Calculated properties

| compound | space group | system | functional | remark | calculated bandgap energy [eV] | lab value |
|---|---|---|---|---|---|---|
| HgSnF6 | R-3 | - | rSCAN | - | 3.1 | - |
| Sn2GeSi | R3m | +3% biaxial strain in the (0001) plane, other dimensions held | DFT-LDA | - | 0.0 | - |
| Sn4SSeTe2 | R3m, no. 160 | +3.6% biaxial strain in the (11-20) plane | revPBE0 | doubtful: the cells may differ in a second way, such as a distortion that only some of them made, so their differences needn't come from the stated change | 1.0 | - |
| Ti3InN | Cmmm, no. 65 | - | HSE06 hybrid DFT | - | 0.0 | - |
| CoNi2Pt3Cu6 | C2/m, no. 12 | - | HSE06 hybrid DFT | - | 0.0 | - |
| Au2HgSiTe4 | I-42m, no. 121 | - | HSE03 | - | 0.0 | - |
| Ba2SrZn3O6 | C2 | - | HISS | - | 4.7 | - |
| r-boron nitride | - | at 1.5 GPa | DFT-LDA | - | 3.9 | BN (3-layer polytype, R3m) at ambient pressure: optical gap 5.95 eV (8 K, micro-photoluminescence) |
| TiMoS3Se | P3m1 | +2.25% uniaxial strain along [11-20], other dimensions held | HSE06+D3(BJ) | - | 0.0 | - |
| T2-MgAl2C2 | - | - | HSE06 hybrid DFT | - | 2.5 | - |
| ZrO2 | P42/nmc | +1% biaxial strain in the (100) plane | DD-r²SCANH | - | 6.2 | unstrained ZrO2 (tetragonal, P42/nmc): band gap 5.8 eV |
| ordered In0.8Al0.2P | R3m, no. 160 | - | r²SCAN+SOC | - | 1.4 | In0.8Al0.2P (P63mc): band gap 1.8 eV (nanostructure, 300 K, broad cathodoluminescence peak assigned to the shell) |
| 4H-SiC | P63mc | +1.6% uniaxial strain along [11-20] | ωB97X | - | 8.1 | unstrained SiC (4H, P63mc): band gap 3.26 eV (below 5 K) |
| CaPtGe | Imm2, no. 44 | at 1.5 GPa | HSE06 hybrid DFT | - | 0.0 | - |
| Ba2AgCu | R3m, no. 160 | - | HSE06 hybrid DFT | - | 0.0 | - |
| BaPdZnSi | R3m | - | WC | - | 0.0 | - |
| titanium(II) oxide (TiO) | P-62m, no. 189 | +4.5% biaxial strain in the (0001) plane, other dimensions held | HSE12 | - | 0.0 | - |
| Zn2TiSnO6 | R3 | on the lattice of Zn2HfSnO6 | HSE06 hybrid DFT | - | 4.2 | - |
| Li2AgAsS4 | I-42m, no. 121 | +3% biaxial strain in the (100) plane | HSE06 hybrid DFT | - | 2.5 | - |
| Ga2STe2 | Imm2, no. 44 | - | r2SCAN meta-GGA | - | 1.9 | - |
| lutetium(III) oxide (Lu2O3) | Pnma, no. 62 | - | HSE06 hybrid DFT | - | 4.4 | Lu2O3 (Ia-3): band gap 5.5 eV |
| chromic oxide (Cr2O3) | R-3c, no. 167 | - | TASK | not the ground state | 1.5 | band gap 3.5 eV (eskolaite) |
| Sn3Se4Te2 | P-3m1 | - | r2SCAN meta-GGA | - | 0.0 | - |
| Zr5TaSi4 | P4/m, no. 83 | - | HISS | - | 0.0 | - |
| Ir7In | Fm-3m | - | HSE06 hybrid DFT | - | 0.0 | - |
| PbSiO4 | P2221, no. 17 | - | DFT (PBEsol) | - | 1.5 | - |
| barium zinc oxide (BaZnO2) | R-3m, no. 166 | - | revPBE0 | - | 4.7 | - |
| CuAgAl2C2O2Cl8 | P1, no. 1 | +0.75% uniaxial strain along [010] | HSE06+D3(BJ) | - | 5.4 | - |
| RbVOBr3Cl | P1, no. 1 | - | HSE06 hybrid DFT | - | 2.0 | - |
| calcia (CaO) | - | - | B3LYP | - | 5.6 | band gap 7.0 eV |
| Ag2CO3 | P21/m | at 7.5 GPa | CAM-B3LYP | - | 5.3 | Ag2CO3 (P21/m): optical gap 2.36 eV (from a Tauc plot for an indirect gap, at an unstated temperature, by diffuse reflectance, on a powder) |
| Sc2CoIn | P4/mmm | -1.5% biaxial strain in the (100) plane, other dimensions held | HISS | - | 0.0 | - |